First-principles data

ZnBC (space group P-6m2) | PBE (remark: doubtful) | mean magnitude of the group velocity on the Fermi surface 8.447 10⁵ m/s
MnTe (space group P6_3/mmc) | PBE | mean magnitude of the group velocity on the Fermi surface 3.301 10⁵ m/s | maximum local spin moment 3.775 μB; vs expt.: ordered moment 4.62 μB (for Mn, at 2 K, by neutron diffraction, on a single crystal)